Within DFT (PBEsol), YAgPb2S4 [P2/m] (on the lattice of YAgSn2S4) (remark: without LO-TO splitting) is found to have a highest Γ-point phonon frequency of 294 cm-1.

Within hybrid DFT (HSE06), hexagonal molybdenum phosphide (applied [112̄0]–[0001] shear of +3.6%) (remark: without LO-TO splitting) is found to have a highest Γ-point phonon frequency of 454 cm-1. In experiments on unstrained MoP (P-6m2), the highest zone-centre phonon is 409 cm⁻¹ (single crystal, Raman at room temperature).

Within PET-OMat-S (machine-learned potential), cubic dicobalt silicide [Fm3̄m] (+2% biaxial strain parallel to (001)) (remark: without LO-TO splitting) is found to have a highest Γ-point phonon frequency of 403 cm-1.

tetragonal W₄GaGe [P4/mmm] was studied in DFT (PBEsol) (remark: without LO-TO splitting), where its highest Γ-point phonon frequency equals 219 cm-1.

hexagonal Ni₃InSn₂ [P6/mmm] was studied in DFT (r2SCAN) (remark: without LO-TO splitting), where its highest Γ-point phonon frequency equals 250 cm-1.

cubic Nb₂VMo [Fm3̄m] was studied in SevenNet-0 (machine-learned potential) (remark: without LO-TO splitting), where its highest Γ-point phonon frequency equals 140 cm-1.

Within PET-OMAD-S (machine-learned potential), CuGa3P2Se2 [P-4m2] (remark: without LO-TO splitting) is found to have a highest Γ-point phonon frequency of 357 cm-1.

tetragonal Zr₅Pt₃ [P4̄m2] was studied in PET-MAD-S 1.6 (machine-learned potential) (remark: without LO-TO splitting), where its highest Γ-point phonon frequency equals 259 cm-1.

hexagonal ScZrSnC [P6₃mc] was studied in DFT (PBEsol) (remark: without LO-TO splitting), where its highest Γ-point phonon frequency equals 534 cm-1.

Within DFT (r2SCAN), Ni8Sn [I4/mmm] (remark: without LO-TO splitting) is found to have a highest Γ-point phonon frequency of 277 cm-1.

tetragonal V₂In [I4/mmm] (-2% biaxial strain parallel to (001)) was studied in hybrid DFT (HSE06) (remark: without LO-TO splitting), where its highest Γ-point phonon frequency equals 335 cm-1.

orthorhombic TaIrNi [Imm2] was studied in SevenNet-0 (machine-learned potential) (remark: doubtful: it relaxed to a cell whose proportions differ from the given one's by over 8%; without LO-TO splitting), where its highest Γ-point phonon frequency equals 202 cm-1.

Within DFT (r2SCAN), tetragonal Na₂CsNbO₄ [I4̄2m] (-3% biaxial strain parallel to (001)) (remark: without LO-TO splitting) is found to have a highest Γ-point phonon frequency of 820 cm-1.

orthorhombic InAuSb₂ [Pmm2] (at the lattice parameters of InGaSb₂) was studied in DFT (PBEsol) (remark: doubtful: the cells may differ in a second way, such as a distortion that only some of them made, so their differences needn't come from the stated change; without LO-TO splitting), where its highest Γ-point phonon frequency equals 129 cm-1.

monoclinic YScAu₂O₆ [P2/m] was studied in DFT (PBEsol) (remark: without LO-TO splitting), where its highest Γ-point phonon frequency equals 760 cm-1.

cubic RuCuP [F4̄3m] was studied in DFT (PBEsol) (remark: without LO-TO splitting), where its highest Γ-point phonon frequency equals 369 cm-1.